| Compound | Symmetry | System | measured | Method | Remark | Result |
|---|---|---|---|---|---|---|
| PuSe<sub>2</sub> | P4/nmm | under biaxial strain of +1% in the (001) plane | - | optB86b-vdW | - | net magnetization 1.64 μB/atom |
| CsPo | Pbam | - | - | r²SCAN | - | cell length a 6.259 Å; b 11.81 Å; lattice parameter c 5.255 Å; D<sub>calc</sub> 5.846 g/cm³; average nearest-neighbor distance 3.430 Å; minimum distance from Cs to any other atom 3.850 Å |
| BiAu<sub>4</sub>Hf<sub>4</sub>Sb<sub>3</sub> | Fmm2 | - | - | r²SCAN+D3(BJ) | - | cell volume per atom 23.4 Å³/atom |
| HgAsP | I2<sub>1</sub>2<sub>1</sub>2<sub>1</sub> | - | - | GGA-PBEsol | - | near-Fermi-level density of states (DOS, window half-width ≈ 0.2 eV) 0.108 states/eV per atom |
| SnScF<sub>5</sub> | Immm | - | - | GGA-PBEsol | - | calculated VBM–CBM gap 3.01 eV |
| HgBe<sub>4</sub>Te<sub>5</sub> | I-4m2 | - | - | PBEsol0 | - | calculated minimum direct energy gap 2.857 eV; median optical excitation energy 6.313 eV |
| ordered Mo<sub>0.25</sub>W<sub>0.75</sub>Rh<sub>2</sub> | Cm | Cm configuration | - | r²SCAN | - | cell volume per atom 14.2 Å³/atom |
| ordered KTa<sub>0.5</sub>Nb<sub>0.5</sub>O<sub>3</sub> | Fm-3m | - | - | TPSS | doubtful: it includes the strain energy of another functional's geometry | energy per atom referenced to the Cm structure 1.37 meV atom⁻¹ |
| ordered Hg<sub>0.4</sub>Zn<sub>0.6</sub>S | R3m | uniaxial strain ε = -3% along [1-100] | - | HSE | - | cell length a 3.886 Å; lattice parameter c 49.45 Å; D<sub>calc</sub> 5.714 g/cm³; average nearest-neighbor distance 2.380 Å; minimum first-shell coordination distance d<sub>min</sub> of S 2.331 Å; first-shell S bond distance (max.) 2.535 Å |
| AlLiAuSc | F-43m | - | - | HSE | - | average electron effective mass 0.66 m₀ |
| CdS | P4<sub>2</sub>/mnm | - | CdS (wurtzite, P63mc): band gap 2.53 eV (300 K) | r²SCAN+D3(BJ) | - | calculated minimum direct energy gap 1.659 eV |
| ordered Cd<sub>0.75</sub>Mg<sub>0.25</sub>S<sub>0.75</sub>Se<sub>0.25</sub> | Amm2 | - | - | r²SCAN | - | energy at which optical absorption first reaches 10 per micrometre 3.245 eV; reflectance R at λ = 589 nm 18.66 %; optical constant n at 589 nm 2.498; k at 589 nm 0.219; optical constant n at 193 nm 2.144; k at 193 nm 1.568 |
| Al<sub>3</sub>In<sub>3</sub>P<sub>5</sub>Sb | P3m1 | - | - | LAK | doubtful: it includes the strain energy of another functional's geometry | heat of formation -0.45 eV atom⁻¹ |
| MoTaS4 | P-6m2 | - | - | revTPSS | - | reflectance R at λ = 589 nm 33.61 %; optical constant n at 589 nm 3.659; k at 589 nm 0.581; optical constant n at 193 nm 2.042; k at 193 nm 2.117 |
| V<sub>2</sub>ZrC | Cmcm | under biaxial strain of +2.4% in the (010) plane | - | r²SCAN | - | cell volume per atom 13.3 Å³/atom |
| IrTi | Pm-3m | - | - | HSE | doubtful: it includes the strain energy of another functional's geometry | heat of formation -0.92 eV atom⁻¹ |
| Ba<sub>5</sub>B<sub>3</sub>O<sub>9</sub>F | Cm | - | - | r²SCAN | - | heat of formation -3.14 eV atom⁻¹ |
| Na3AsS4 | Pmn21 | - | - | TASK | doubtful | hole conductivity effective mass (directional harmonic mean) 3.282 m₀ |
| CrLiS<sub>2</sub> | C2/m | at a pressure of 6 GPa | - | GGA-PBEsol | - | net magnetization 0.00 μB/atom |
| Cu<sub>9</sub>Mn<sub>2</sub>Sb | P4/mmm | in the Mn<sub>2</sub>Ni<sub>9</sub>Sb lattice | - | PBEsol+DMFT | - | highest long-lived on-site d-electron moment in the paramagnetic (PM) phase 3.418 Bohr magnetons; largest instantaneous d-shell magnetic moment 3.562 Bohr magnetons |
| CaBaGeS4 | P21/m, #11 | - | - | r²SCAN | - | calculated minimum direct energy gap 3.021 eV |
| Ni<sub>2</sub>VSi<sub>3</sub> | Fmmm | - | - | LDA | - | near-Fermi-level density of states (DOS, window half-width ≈ 0.4 eV) 0.534 states/eV per atom; spin polarisation near the Fermi level -1.11 %; largest single-site spin moment (m<sub>max</sub>) 0.242 Bohr magnetons |
| MgKSbBr<sub>2</sub>Cl<sub>4</sub> | C2 | - | - | SCAN+rVV10 | - | average electron effective mass 1.30 m₀ |
| L10 PtCo | - | under biaxial strain of +1.5% in the (001) plane | unstrained PtCo (P4/mmm): net moment 1.2 μB/atom | PBEsol+SOC | - | net magnetization 1.10 μB/atom |
| Ti2CuAl2 | I4mm | +2% biaxial strain in the (001) plane | - | PET-MAD-S 1.6 (machine-learned potential) | - | cell volume per atom 15.2 Å³/atom |
| Sb<sub>2</sub>S<sub>3</sub> | R-3c | at a pressure of 0.5 GPa | Sb2S3 (Pnma) at ambient pressure: smallest direct gap 1.72 eV (single crystal, optical absorption) | HSE | - | calculated minimum direct energy gap 1.771 eV; median optical excitation energy 4.646 eV |
| Ga<sub>3</sub>CuSc<sub>2</sub> | P3m1 | - | - | LDA | - | heat of formation -0.66 eV atom⁻¹ |
| Cr<sub>4</sub>Mo<sub>2</sub>V<sub>3</sub> | P-3m1 | - | - | vdW-DF2 | - | near-Fermi-level density of states (DOS, window half-width ≈ 0.2 eV) 0.603 states/eV per atom |
| Ag<sub>6</sub>AuCuSc<sub>4</sub> | I4mm | - | - | r²SCAN | - | elastic stiffness coefficient c<sub>33</sub> 179.7 GPa; elastic stiffness coefficient c<sub>44</sub> 48.20 GPa; Voigt-Reuss-Hill Poisson ratio ν<sub>VRH</sub> 0.325; longitudinal wave velocity of the polycrystalline aggregate 4.362 km/s; v<sub>t</sub> (polycrystal) 2.221 km/s; elastic Debye temperature θ<sub>D</sub> 282.2 K |
| CoRuV<sub>6</sub> | Pm-3 | uniaxial strain ε = -1% along [001] | - | r²SCAN | - | D<sub>calc</sub> 7.531 g/cm³; average nearest-neighbor distance 2.386 Å; minimum first-shell coordination distance d<sub>min</sub> of Co 2.596 Å; first-shell Co bond distance (max.) 2.622 Å; avg. transverse strain ε<sub>T</sub> 0.250 % |
| Al<sub>2</sub>MgSe<sub>2</sub>Te<sub>2</sub> | C2 | - | - | GGA-PBEsol | - | B<sub>0</sub> 33 GPa |
| Hf8CoPd3 | P4/mmm | - | - | r²SCAN | doubtful: it includes the strain energy of another functional's geometry | heat of formation -0.43 eV atom⁻¹ |